{"compound": "TaC", "space_group": "P3m1", "system": "at 4 GPa", "method": "PET-MAD-S 1.6 (machine-learned potential)", "volume per atom [Å³/atom]": 14, "experiment": "TaC (Fm-3m) at ambient pressure: volume = 11.04 Å³/atom (diffraction)"}
{"compound": "1T-SnSe2", "method": "PET-OMat-S+D3(BJ) (machine-learned potential)", "volume per atom [Å³/atom]": 26, "experiment": "volume = 25.64 Å³/atom (diffraction)"}
{"compound": "Nb4CrCN4", "space_group": "R3m", "method": "r2SCAN+rVV10", "volume per atom [Å³/atom]": 10}
{"compound": "shandite-type Ni3Sn2S2", "system": "+2% biaxial strain in the (11-20) plane", "method": "vdW-DF2", "volume per atom [Å³/atom]": 20, "experiment": "unstrained Ni3Sn2S2 (R-3m): volume = 16.19 Å³/atom (diffraction)"}
{"compound": "MgSnO2", "space_group": "Amm2", "method": "MACE-MPA-0+D3(BJ) (machine-learned potential)", "volume per atom [Å³/atom]": 14}
{"compound": "LiBiTe2", "space_group": "R-3m", "method": "SevenNet-0 (machine-learned potential)", "volume per atom [Å³/atom]": 30}
{"compound": "YbH2", "space_group": "Pnma", "system": "+1% uniaxial strain along [100]", "method": "MACE-MPA-0 (machine-learned potential)", "volume per atom [Å³/atom]": 11, "experiment": "unstrained YbH2 (Pnma): volume = 11.78 Å³/atom (diffraction)"}
{"compound": "Li2TaNbO6", "space_group": "R3", "system": "-1.6% biaxial strain in the (0001) plane", "method": "PBEsol", "volume per atom [Å³/atom]": 10}
{"compound": "Li2HgBi", "space_group": "F-43m", "method": "PET-OMat-S (machine-learned potential)", "volume per atom [Å³/atom]": 23}
{"compound": "Sb2S3", "space_group": "R-3m", "method": "PBEsol+D3(BJ)", "volume per atom [Å³/atom]": 22, "experiment": "Sb2S3 (Pnma): volume = 24.25 Å³/atom (diffraction)"}
{"compound": "Sr2RuFeO6", "space_group": "P4/mmm", "method": "MACE-MPA-0 (machine-learned potential)", "volume per atom [Å³/atom]": 13}
{"compound": "GaAlP2", "space_group": "P-4m2", "method": "GFN1-xTB (tight binding)", "volume per atom [Å³/atom]": 22}
{"compound": "Li2TiWO6", "space_group": "R3", "method": "PBEsol", "volume per atom [Å³/atom]": 10}
{"compound": "Ta2NiS5", "space_group": "Cmcm", "system": "+0.5% biaxial strain in the (010) plane", "method": "PBE+D3(BJ)", "volume per atom [Å³/atom]": 19}
{"compound": "Pt2Si3", "space_group": "P63/mmc", "method": "PET-OMAD-S (machine-learned potential)", "volume per atom [Å³/atom]": 16}
{"compound": "Zr4C3", "space_group": "R-3m", "method": "PBE+D3(BJ)", "volume per atom [Å³/atom]": 15}
{"compound": "YTi4Cu3O12", "space_group": "Im-3", "system": "+0.8% uniaxial strain along [111]", "method": "PBE", "volume per atom [Å³/atom]": 10}
{"compound": "InGa4AlP6", "space_group": "P3m1", "method": "GFN1-xTB (tight binding)", "volume per atom [Å³/atom]": 23}
{"compound": "GeSb2Te4", "space_group": "I-4m2", "method": "LDA", "volume per atom [Å³/atom]": 30}
{"compound": "PtNi3Pb2Si2", "space_group": "Pm", "method": "PBE", "volume per atom [Å³/atom]": 17}
{"compound": "Y3GaP4", "space_group": "P3m1", "system": "at 8 GPa", "method": "PBE", "volume per atom [Å³/atom]": 24}
{"compound": "SnGe4SeTe4", "space_group": "Cm", "system": "-2% biaxial strain in the (100) plane", "method": "r2SCAN+rVV10", "volume per atom [Å³/atom]": 27}
{"compound": "W2MoO9", "space_group": "P-3m1", "method": "PET-OMat-S (machine-learned potential)", "volume per atom [Å³/atom]": 14}
{"compound": "TiAlN2", "space_group": "P4/mmm", "method": "PBEsol", "volume per atom [Å³/atom]": 9}